{"formula": "orthorhombic barium bromide", "xc": "GGA-PBE", "volume [Å³ per atom]": 36.3, "experiment": "volume = 33.90 Å³/atom (diffraction)"}
{"formula": "MnTaPSb", "sg": "No. 156", "case": "at 2 GPa", "xc": "AM05", "net magnetic moment [μB per atom]": 0.45}
{"formula": "MgGaP₂C₂", "sg": "No. 25", "xc": "GGA-PBE", "calculated band gap [eV]": 0.00}
{"formula": "Pb4SiC3", "sg": "P3m1", "xc": "r²SCAN", "density of states within about 0.2 eV of the Fermi level [states/eV per atom]": 0.284}
{"formula": "HfZr₃S₈", "sg": "No. 166", "xc": "SevenNet-0 (machine-learned potential)", "shear modulus (Hill average) [GPa]": 27.71, "Young's modulus (Hill average) [GPa]": 77.53, "elastic constant C11 [GPa]": 162.8, "elastic constant C12 [GPa]": 103.5, "elastic constant C13 [GPa]": 117.0, "elastic constant C33 [GPa]": 150.3}
{"formula": "zinc-blende GaSb", "sg": "F-43m", "case": "+1% biaxial strain in the (001) plane", "xc": "GGA-PBEsol", "remark": "without LO-TO splitting", "highest zone-center phonon frequency [cm⁻¹]": 220, "experiment": "GaSb (F-43m): highest zone-centre phonon = 226 cm⁻¹ (by Raman scattering, on a bulk sample)"}
{"formula": "LiVO₂", "sg": "No. 141", "case": "-2.4% uniaxial strain along [110]", "xc": "GGA-PBE", "net magnetic moment [μB per atom]": 0.00}
{"formula": "Pb₂MnHgO₄", "sg": "No. 123", "case": "at 2.5 GPa", "xc": "HSE", "largest spin moment on one atom [μB]": 2.911}
{"formula": "In8Te2Se3S3", "sg": "P3m1", "case": "+1.6% uniaxial strain along [1-100], other dimensions held", "xc": "optB88-vdW", "remark": "doubtful: the gap is so narrow that the bands may be crossed or inverted", "calculated smallest direct gap [eV]": 0.040}
{"formula": "Sn₃SiGe₂O₁₂", "sg": "No. 3", "xc": "GGA-PBE", "lattice constant a [Å]": 5.219, "lattice constant b [Å]": 5.882, "lattice constant c [Å]": 9.948, "density [g/cm³]": 3.926, "mean distance to the nearest neighbour [Å]": 1.778, "β of the conventional cell [°]": 92.69}
{"formula": "indium(III) arsenide", "case": "+3% biaxial strain in the (110) plane, other dimensions held", "xc": "AM05", "lowest optical phonon at the zone centre (negative if imaginary) [cm⁻¹]": 193.4}
{"formula": "Hf₆ZrC₇", "sg": "No. 166", "xc": "r²SCAN", "density of states within about 0.4 eV of the Fermi level [states/eV per atom]": 0.129}